## InHfTaO6 [#102]
PBE results
mean atomic volume: 12.7 Å^3/atom

## CuZnO2 [P42/mmc]
r2SCAN results
mean atomic volume: 11.4 Å^3/atom

## EuAu2F8 [#97]
r2SCAN results
mean atomic volume: 15.8 Å^3/atom

## BiMnVO5 [#2]
r²SCAN+U results
mean atomic volume: 14.1 Å^3/atom

## Sr2AlWO6 [#139]
r²SCAN+U results
mean atomic volume: 11.7 Å^3/atom

## Mn6CuBi6 [#189]
r2SCAN results
mean atomic volume: 23.0 Å^3/atom

## CsCaRu4As4 [#123]
r²SCAN+rVV10 results
mean atomic volume: 20.9 Å^3/atom

## KInMo2O8 [R-3]
r2SCAN results
mean atomic volume: 15.9 Å^3/atom
lab value: KInMo2O8 (Pnma): volume 15.81 Å³/atom (diffraction)

## Mn2FeZnN [#123]
r2SCAN results
mean atomic volume: 11.9 Å^3/atom

## La3Mo4O16F [#2]
r²SCAN+rVV10 results
mean atomic volume: 15.2 Å^3/atom

## LiAg2FeF6 [#225]
r²SCAN+U results
mean atomic volume: 11.8 Å^3/atom

## BaEr6Ir2Po2 [Imm2]
r2SCAN results
mean atomic volume: 28.5 Å^3/atom